Simulation summary

crystal & symmetry & system & functional & result & experiment \\
\hline
CuPt$_7$ & Fm$\bar{3}$m & - & r2SCAN & lattice parameter a 7.812 angstrom; ρ$_{calc}$ 19.91 g cm⁻³; avg. NN distance r$_{NN}$ 2.762 angstrom; shortest Cu–X distance (X in the first shell) 2.762 angstrom; longest Cu–neighbour distance in the first coordination sphere 2.762 angstrom & a = 7.789 Å (diffraction), density = 19.958 g/cm³ (kitagohaite, Ca7Ge type, calculated from X-ray cell) \\
Zn$_4$SSe$_2$Te & Pmm2 & under 2 GPa pressure & PBEsol & lattice parameter a 3.980 angstrom; b 7.975 angstrom; cell length c 5.588 angstrom; ρ$_{calc}$ 5.422 g cm⁻³; avg. NN distance r$_{NN}$ 2.384 angstrom; shortest Se–X distance (X in the first shell) 2.419 angstrom & - \\
Y2Pd3ZnSi4 & P-4m2 & -1% biaxial strain in the (001) plane & r2SCAN & lattice parameter a 4.047 angstrom; cell length c 10.38 angstrom; ρ$_{calc}$ 6.589 g cm⁻³; avg. NN distance r$_{NN}$ 2.555 angstrom; shortest Y–X distance (X in the first shell) 3.068 angstrom; longest Y–neighbour distance in the first coordination sphere 3.311 angstrom & - \\
InCo$_6$Fe$_5$ & Immm & under biaxial strain of +1.6% in the (001) plane & PBEsol & lattice parameter a 4.081 angstrom; b 5.844 angstrom; cell length c 11.91 angstrom; ρ$_{calc}$ 8.741 g cm⁻³; avg. NN distance r$_{NN}$ 2.407 angstrom; shortest Fe–X distance (X in the first shell) 2.369 angstrom & - \\
ReVMo$_2$Te$_8$ & Imm2 & under biaxial strain of -2% in the (010) plane & r2SCAN+rVV10 & lattice parameter a 3.463 angstrom; b 28.59 angstrom; cell length c 6.013 angstrom; ρ$_{calc}$ 8.089 g cm⁻³; avg. NN distance r$_{NN}$ 2.687 angstrom; shortest Re–X distance (X in the first shell) 2.672 angstrom & - \\
C49 titanium disilicide & - & - & r2SCAN & lattice parameter a 3.529 angstrom; b 13.54 angstrom; cell length c 3.565 angstrom; ρ$_{calc}$ 4.057 g cm⁻³; avg. NN distance r$_{NN}$ 2.489 angstrom & density = 3.9 g/cm³ (C49); TiSi2 (Cmcm): a = 3.55, b = 13.49, c = 3.55 Å (film, X-ray diffraction, on the paper's own axes) \\
Al$_4$In$_3$P$_4$As$_3$ & R3m & under 3 GPa pressure & HSE06 & lattice parameter a 3.998 angstrom; cell length c 69.10 angstrom; ρ$_{calc}$ 4.172 g cm⁻³; avg. NN distance r$_{NN}$ 2.426 angstrom; shortest P–X distance (X in the first shell) 2.349 angstrom; longest P–neighbour distance in the first coordination sphere 2.523 angstrom & - \\
C4H14Cl2CoN2O6 & P21/c & - & PBEsol & lattice parameter a 9.514 angstrom; b 6.743 angstrom; cell length c 10.62 angstrom; ρ$_{calc}$ 1.822 g cm⁻³; avg. NN distance r$_{NN}$ 1.174 angstrom; angle between the a and c axes of the conventional cell 122.3 ° & a = 9.533 Å (120 K, X-ray diffraction, on the paper's own axes) \\